Simulation summary

According to GGA-PBEsol, O<sub>5</sub>Sr<sub>2</sub>Y<sub>2</sub> (P4/mmm) has a frequency of the lowest Γ-point optical mode (negative values denote imaginary frequencies) of -108.5 cm^-1, an absorption edge at α = 10 μm⁻¹ of 4.214 eV, a power reflection coefficient at 589 nm of 13.61 %, a refractive index at 589 nm of 2.169, an absorption index k at 589 nm of 0.000 and a refractive index at 193 nm of 1.945.
At the GGA-PBEsol level, NTi (P6<sub>3</sub>/mmc) (at 1.5 GPa) (remark: doubtful) shows a mean Fermi velocity ⟨v<sub>F</sub>⟩ of 3.605 10⁵ m/s.
At the HSE06+D3 level, alpha-CO (at 1 GPa) shows a mean atomic volume of 19 Å³/atom.
At the vdW-DF3-opt2 level, AlSr<sub>3</sub> (P4/mmm) shows a density of states N(E) averaged over approximately E<sub>F</sub> ± 0.2 eV of 1.042 states/eV per atom and a mean Fermi velocity ⟨v<sub>F</sub>⟩ of 3.006 10⁵ m/s.
As measured, Si (Fd-3m) has a volume of 20.02 Å³/atom (diffraction). According to LDA, Si (C2/m) has a mean atomic volume of 20 Å³/atom.
According to MACE-MPA-0 (machine-learned potential), Al<sub>2</sub>CuNiRu<sub>2</sub> (P4mm) (+0.5% uniaxial strain along [100]) has a ΔE vs. the undeformed cell of 0.160 meV per atom and a uniaxial stress σ (positive in tension) of 0.786 GPa.
At the r²SCAN level, PbS<sub>5</sub>Sr<sub>4</sub> (I4/mmm) shows a formation energy of -2.1 eV per atom.
At the HSE level, Al<sub>5</sub>As<sub>7</sub>Ga<sub>3</sub>P (Pm) (+0.8% uniaxial strain along [001]) shows a mean atomic volume of 23 Å³/atom.
According to PET-MAD-S 1.6 (machine-learned potential), La<sub>2</sub>PdRh<sub>2</sub>Sn<sub>3</sub> (Amm2) has a bulk modulus of 83 GPa.
At the GGA-PBEsol level, BIn<sub>5</sub>P<sub>6</sub> (C2/m) shows a mean atomic volume of 19 Å³/atom.
According to MEAM (force field), FeCo4Ni2 (R3m) (-0.5% biaxial strain in the (0001) plane) has a ΔE vs. the undeformed cell of 0.659 meV per atom and a ⟨σ<sub>∥</sub>⟩ (tension positive) of -1.960 GPa.
According to r²SCAN, Al<sub>4</sub>NiRh<sub>2</sub> (R-3m) has a bulk modulus of 166 GPa.